Computed values

| Compound | Symmetry | Case | Method | Result | experiment |
|---|---|---|---|---|---|
| Rb1 Sc1 Se2 | P-3m1 | - | QSGW | computed smallest direct gap 3.476 eV | - |
| Zr2SnSSe5 | P3m1 | - | HSE06+D3(BJ) | computed smallest direct gap 1.587 eV; hole mass (harmonic mean over directions) 0.291 m_e | - |
| As3 Ga5 In1 P3 | P3m1 | - | TPSSh | computed smallest direct gap 0.962 eV | - |
| B1 Ca1 Mg2 N3 | P6_3/mmc | -0.5% biaxial strain in the (0001) plane | HSE06 | computed smallest direct gap 1.992 eV; energy relative to the unstrained cell 0.423 meV/atom; mean in-plane stress, positive in tension -0.957 GPa | - |
| Al1 As3 Ga4 P2 | R3m | +3% biaxial strain in the (0001) plane, other dimensions held | PBEsol | computed smallest direct gap 0.556 eV | - |
| In5Sb3S3 | Pmm2 | - | HSE06 | computed smallest direct gap 0.349 eV | - |
| ordered Ge0.25Si0.75 | P-4m2 | +0.8% uniaxial strain along [100] | HSE06 | computed smallest direct gap 1.131 eV | - |
| Cu2 Mg1 O4 | Pmna | - | DD-r2SCANH | computed smallest direct gap 2.283 eV | - |
| Al1 Ga2 Sb3 | I-4m2 | +3.6% uniaxial strain along [100], other dimensions held | SCAN0 | computed smallest direct gap 1.203 eV | - |
| Ag1 Ga1 Se2 | P-4m2 | +1.6% uniaxial strain along [110] | HSE12 | computed smallest direct gap 1.219 eV | unstrained Ag1 Ga1 Se2 (I-42d): band gap = 1.7 eV (optical absorption edge) |
| Ba1 I6 K2 Sr1 | R3 | -0.5% biaxial strain in the (0001) plane | HSE06 | computed smallest direct gap 5.120 eV | - |
| beta-SiC | - | +0.5% biaxial strain in the (110) plane | GFN1-xTB (tight binding) | computed smallest direct gap 3.781 eV | unstrained SiC (cubic, F-43m): smallest direct gap = 6.0 eV (300 K) |
| half-Heusler NbIrGe | F-43m | -1.5% uniaxial strain along [111] | r2SCAN50 | computed smallest direct gap 4.401 eV | - |
| CaSnI4 | C2/m | - | optB88-vdW | computed smallest direct gap 2.305 eV | - |
| Cu2 Mg1 S4 Si1 | I-42m | +0.75% biaxial strain in the (001) plane | r2SCAN+D3(BJ) | computed smallest direct gap 2.179 eV | unstrained Cu2 Mg1 S4 Si1 (orthorhombic, Pmn21): band gap = 3.2 eV |
| InGaSc4N6 | Cm | - | HSEsol+SOC | computed smallest direct gap 2.568 eV | - |